Task: estimate the HSE06 result for CsMg2P3O10 [Pbcn, #60].
Answer: computed smallest direct band-gap energy E_g,dir 6.85 eV

Task: estimate the r²SCAN result for the (110) surface of chalcopyrite MgSiP2 [I-42d] (remark: on (110), next to Mg and P).
Answer: energy barrier for H2 dissociation from the molecularly adsorbed state (r²SCAN) 0.67 eV, r2SCAN H2(g) dissociative chemisorption barrier 0.525 eV, r2SCAN dissociative adsorption energy of H2 (adjacent fragments) 0.52 eV and r2SCAN saddle-point energy for H2 dissociation 0.53 eV

Q: What does r²SCAN give for NaGdGeO4 [Pnma]?
A: The V/N is 14 Å³ per atom.

Q: What does r²SCAN give for a neutral N monovacancy (V(N)) in CuHf6N4 [R-3m, #166] (N-rich)?
A: The E_form is 3.8 eV.

Task: estimate the r²SCAN result for La3BiO6 [R-3, #148].
Answer: density 6.61 g cm⁻³, energy above the convex hull of competing phases 56 meV per atom and cohesion energy 6.17 eV/atom

Q: What does G0W0 from r2SCAN (with r2SCAN's spin-orbit coupling added) give for Ca5ZnO6 [C2/m, #12]?
A: The computed spin-orbit-corrected G0W0 minimum direct gap is 5.87 eV and the computed E_g,dir − E_g (G0W0+SOC) is 0.00 eV.

Task: estimate the r2SCAN+rVV10 result for ZnTi6N4 [Cmcm, #63].
Answer: ΔE_f -1.6 eV/atom

Q: What does HSE06 give for GaAlAsP [Pmm2, #25]?
A: The computed smallest direct band-gap energy E_g,dir is 2.14 eV.

Q: What does r²SCAN give for the (110) facet of VCr [Pm-3m, #221]?
A: The work function φ is 4.5 eV.

Q: What does r²SCAN give for a dilute P impurity in Hf2CoSi2 [C2/m, #12]?
A: The solution energy of P is -1.80 eV, the solution enthalpy ΔH_sol of P at the solid solubility limit is 0.46 eV and the relaxation volume of the P solute is -2.7 Å3.

Q: What does r²SCAN give for the (010) facet of NbSn2 [Fddd, #70]?
A: The work function φ is 4.1 eV.

Task: estimate the r²SCAN result for the (10-12) facet of HgSb2O6 [P-31m, #162].
Answer: IP 7.2 eV

Task: estimate the r2SCAN for the defects, against the other code's G0W0 band edges result for Ba2AgScO4 [P4/mmm, #123].
Answer: p-type doping limit above the G0W0 VBM 0.88 eV and E_CBM(G0W0) − E_F at the n-type doping limit 0.84 eV

Q: What does r2SCAN+U give for HgZn8Fe3(PO4)8 [P-1, #2]?
A: The shear modulus is 27 GPa and the Young's modulus E is 74 GPa.

Q: What does r²SCAN give for a neutral N monovacancy (V(N)) in LiNbN2 [Pnma, #62] (N-rich)?
A: The E_form is 2.2 eV.

Experimentally, Bi4Si3O12 (I-43d) has an optical gap of 4.35 eV (single crystal, transmission cut-off wavelength).
Task: estimate the HSE06 result for Bi4Si3O12 [I-43d].
Answer: computed VBM–CBM gap 5.3 eV

Task: estimate the r2SCANh result for Ti16Sn8O47Te [Cm, #8].
Answer: V/N 11 Å³ per atom

Task: estimate the band alignment in G0W0 (on r2SCAN's bands) result for the (100) surface of HgCd3Te4 [P-43m].
Answer: G0W0 ionization potential 5.95 eV and G0W0 electron affinity of the most stable surface 4.73 eV

Q: What does r2SCAN+rVV10 give for CuIrF6 [R-3]?
A: The net magnetization is 0.2 μB/atom.

Q: What does r²SCAN give for the (100) facet of Sc4Ir3Zn [I4/mmm, #139]?
A: The surface energy per unit area is 1.7 J m-2.

Q: What does r²SCAN give for Mn2Co21B6 [Fm-3m, #225]?
A: The maximum local magnetic moment is 3.46 μB, the magnetisation μ_0M is 1.50 T, the absolute value of the spin polarization at E_F is 49 % and the magnetic energy difference ΔE = E_other − E_FM (lowest-energy other order) is 22 meV per magnetic atom.

Task: estimate the r2SCAN+rVV10 result for Ba3Rh4Ge16 [I4/mmm, #139].
Answer: ΔE_f -0.4 eV/atom

Q: What does r²SCAN give for the (113) facet of Mg2Cu [Fddd, #70]?
A: The surface energy per unit area is 1.1 J m-2.

Task: estimate the r2SCAN+rVV10 result for the (100) surface of CdGaSbS [Pmn21].
Answer: surface energy per unit area 0.6 J m-2